Task: estimate the r²SCAN+rVV10 result for C6H4BrNO3 [P21/c] (at 3 GPa).
Answer: mean electron effective mass 1.40 m_e

Task: estimate the MACE-MPA-0 (machine-learned potential) result for Co2WGe3 [P-4m2, no. 115].
Answer: volume 15 Å³/atom

Q: What does r2SCAN give for BaTaNO2 [P4/mmm, no. 123]?
A: The bulk modulus is 205 GPa.

Task: estimate the r2SCAN result for Hf3Pd2Ni2P4 [Pm].
Answer: mean distance from the Hf site to its first shell of neighbours 2.901 Å

Q: What does r²SCAN-L give for cadmium germanium diphosphide (CdGeP2) [Cm, no. 8]?
A: The density of states within about 0.4 eV of the Fermi level is 0.240 states/eV per atom.

Task: estimate the MACE-MPA-0 (machine-learned potential) result for Ni2CoAl4 [P4/mmm, no. 123].
Answer: bulk modulus 142 GPa

Task: estimate the HSE06 result for Na2PbZn2S4 [C2/m].
Answer: volume 24 Å³/atom

Q: What does LAK give for LaPd2Zn2 [I4/mmm]?
A: The density of states within about 0.2 eV of the Fermi level is 0.459 states/eV per atom.

Task: estimate the B3LYP result for In4BP5 [I-4m2, no. 119].
Answer: calculated band gap 1.4 eV

Task: estimate the r2SCAN result for Fe2RuB3 [R32].
Answer: density of states within about 0.2 eV of the Fermi level 0.359 states/eV per atom, shear modulus (Hill average) 181.1 GPa, Young's modulus (Hill average) 454.2 GPa, elastic constant C11 495.6 GPa, elastic constant C12 182.5 GPa and elastic constant C13 190.7 GPa

Task: estimate the PET-OMat-S (machine-learned potential) result for Mg3La3NiPd2 [P-62m].
Answer: volume 24 Å³/atom

Task: estimate the rev-vdW-DF2 result for Ge4Se3Te [Pm, no. 6] (ε_[010] = +1.6%, uniaxial).
Answer: volume 25 Å³/atom

Q: What does LDA give for Li2HgSiS3Se [Cm, no. 8] (remark: doubtful: it includes the strain energy of another functional's geometry)?
A: The formation energy is -0.9 eV/atom.

Task: estimate the r2SCAN result for Y3Co2In3 [P-62m, no. 189].
Answer: calculated band gap 0.0 eV

Task: estimate the r2SCAN result for MgHg2S3 [Cc].
Answer: transverse speed of sound in a polycrystal 1.692 km/s and elastic Debye temperature 194.7 K

Q: What does MACE-MPA-0+D3(BJ) (machine-learned potential) give for SnSi3O8 [C2, no. 5] (+4.5% equibiaxial strain in (001))?
A: The volume is 17 Å³/atom.

Q: What does PBEsol+D3(BJ) give for COTe [R3m, no. 160]?
A: The hole mass (harmonic mean over directions) is 1.883 m_e.

Q: What does MS1 give for CsInCdCl6 [P312]?
A: The mean electron effective mass is 0.76 m_e.

Q: What does r2SCAN give for Al2PbZrO6 [R3, no. 146] (R3 site ordering, fraction of unlike pairs = 100%)?
A: The lattice constant a is 5.270 Å, the lattice constant c is 13.44 Å, the density is 6.909 g/cm³ and the mean distance to the nearest neighbour is 1.975 Å.

Q: What does r2SCAN give for MgHgTe2 [C2/c, no. 15]?
A: The volume is 33 Å³/atom.

Task: estimate the LDA result for C12H28NiP2Se4 [P21/c, no. 14] (at 1.5 GPa) (remark: doubtful).
Answer: hole mass (harmonic mean over directions) 8.218 m_e

Q: What does HSE06 give for alpha-ditantalum carbide [P-3m1, no. 164]?
A: The density of states within about 0.2 eV of the Fermi level is 0.186 states/eV per atom.

Task: estimate the r2SCAN result for palladium ditelluride (PdTe2) [Pa-3, no. 205] (at 4 GPa).
Answer: volume 24 Å³/atom
In experiments on PdTe2 (P-3m1) at ambient pressure, the volume is 23.90 Å³/atom (113 K, diffraction).

Q: What does MACE-MPA-0 (machine-learned potential) give for Ta2Mo4C3 [C2/m] (-0.8% biaxial strain in the (001) plane)?
A: The energy relative to the unstrained cell is 1.929 meV/atom and the mean in-plane stress, positive in tension is -3.062 GPa.

Task: estimate the AM05 result for Zr3Pd4Sb2As2 [I-42m].
Answer: calculated smallest direct gap 1.008 eV

Q: What does WC give for Lu2SSe2 [Immm, no. 71]?
A: The hole mass (harmonic mean over directions) is 0.318 m_e.

Task: estimate the PBEsol result for MgMnO2 [P21/m, no. 11] (under +1.5% shear between [100] and [010]).
Answer: largest spin moment on one atom 4.308 μB, energy relative to the unstrained cell 0.502 meV/atom and shear stress 1.079 GPa

Q: What does SG4 give for NiCu7 [I4/mmm, no. 139]?
A: The elastic constant C33 is 215.3 GPa, the elastic constant C44 is 101.3 GPa, the Poisson's ratio (Hill average) is 0.335, the longitudinal speed of sound in a polycrystal is 5.272 km/s, the transverse speed of sound in a polycrystal is 2.629 km/s and the elastic Debye temperature is 392.2 K.

Q: What does r2SCAN give for SrCu2SbF8 [P-1, no. 2]?
A: The net magnetic moment is 0.1 μB/atom.

Q: What does LDA give for SeTe [C2/m, no. 12] (-1% equibiaxial strain in (001)) (remark: doubtful: it relaxed to a cell whose proportions differ from the given one's by over 8%)?
A: The volume is 29 Å³/atom.

Q: What does SOGGA11-X give for SrN6 [P21/m] (on the lattice of BaN6)?
A: The calculated smallest direct gap is 6.976 eV.

Task: estimate the PBEsol result for Sr6SnSiO2 [P4/mmm, no. 123] (cell parameters taken from Ca6SnSiO2).
Answer: elastic constant C33 220.3 GPa, elastic constant C44 52.37 GPa, Poisson's ratio (Hill average) 0.266, longitudinal speed of sound in a polycrystal 5.938 km/s, transverse speed of sound in a polycrystal 3.355 km/s and elastic Debye temperature 402.3 K